{"formula": "MgBi2O6", "sg": "C2/m", "xc": "DFT-r2SCAN", "theoretical electronic band gap [eV]": 0.00, "experiment": "MgBi2O6 (P42/mnm): optical gap = 1.61 eV (diffuse reflectance)"}
{"formula": "Rb2CoF4", "sg": "I4/mmm", "case": "under uniaxial strain of -1% in the [110] direction", "xc": "DFT-HSE06", "maximum spin magnetic moment on a single atom [μ_B]": 2.787}
{"formula": "Pb5Sn2Te7", "sg": "Immm", "case": "Immm chemical order, 43% hetero-pairs", "xc": "DFT-HSE06", "theoretical electronic band gap [eV]": 0.77}
{"formula": "Ta2SnO6", "sg": "C2/c", "case": "ε_biax = -1.5% in the (010) plane", "xc": "DFT-PBEsol", "harmonic mean of the directional hole effective masses [m₀]": 0.977, "energy relative to the unstrained structure [meV per atom]": 3.589, "mean in-plane stress σ∥ (positive = tensile) [GPa]": -2.985}
{"formula": "Hf3SSe2Te3", "sg": "P3m1", "xc": "rev-vdW-DF2", "electronic DOS in a window of about ±0.2 eV centered on the Fermi energy [states/eV per atom]": 0.235}
{"formula": "WTa3S8", "sg": "P-6m2", "case": "in the unit cell of WTa3Se8", "xc": "r²SCAN+rVV10", "average nearest-neighbor distance [Å]": 2.491, "mean S-site bond distance (CN = 3) [Å]": 2.492}
{"formula": "MgGa2SSe3", "sg": "P1", "xc": "DFT-r2SCAN", "harmonic mean of the directional hole effective masses [m₀]": 0.625}
{"formula": "NbMo3Se6Te2", "sg": "P3m1", "case": "+1.6% (0001) biaxial strain, out-of-plane dimension fixed", "xc": "r²SCAN+D3(BJ)", "energy relative to the unstrained structure [meV per atom]": 6.697, "mean in-plane stress σ∥ (positive = tensile) [GPa]": 3.071}
{"formula": "O", "sg": "P41212", "case": "at 6 GPa", "xc": "rVV10", "remark": "doubtful", "average nearest-neighbor distance [Å]": 1.225, "shortest O–neighbor distance in the first coordination shell [Å]": 1.225, "longest O–neighbour distance in the first coordination sphere [Å]": 1.225, "volumetric change [%]": -31.47}
{"formula": "Ga4Al2As3Bi3", "sg": "P3m1", "case": "+5.4% [11-20]/[0001] shear strain", "xc": "WC", "theoretical electronic band gap [eV]": 0.00}
{"formula": "CaTiCl6", "sg": "R-3m", "xc": "DFT-PBEsol", "volume per atom [Å3/atom]": 36.1}
{"formula": "CTe2", "sg": "Cmce", "xc": "DFT-HSE06", "theoretical minimum direct energy gap [eV]": 1.266}
{"formula": "Sr4CaHg", "sg": "P4/mmm", "xc": "rev-vdW-DF2", "electronic DOS in a window of about ±0.2 eV centered on the Fermi energy [states/eV per atom]": 1.167}
{"formula": "tetrataenite (FeNi)", "xc": "EAM (force field)", "volume per atom [Å3/atom]": 11.3, "experiment": "volume = 11.49 Å³/atom (diffraction)"}
{"formula": "Ta7Pt", "sg": "I4/mmm", "xc": "DFT-r2SCAN", "calculated density [g/cm3]": 17.28, "average nearest-neighbor distance [Å]": 2.812, "lattice parameter a [Å]": 4.616, "unit-cell parameter c [Å]": 13.18, "average Ta-site bond length (first coordination sphere) [Å]": 2.988}
{"formula": "BaAuP", "sg": "I-4m2", "case": "in the unit cell of SrAuP", "xc": "DFT-r2SCAN", "electronic DOS in a window of about ±0.2 eV centered on the Fermi energy [states/eV per atom]": 0.099, "shear modulus (VRH average) [GPa]": 42.32, "Young's modulus (Voigt–Reuss–Hill average) [GPa]": 111.2, "stiffness matrix element C11 [GPa]": 154.1, "stiffness matrix element C12 [GPa]": 76.30, "stiffness matrix element C13 [GPa]": 65.01}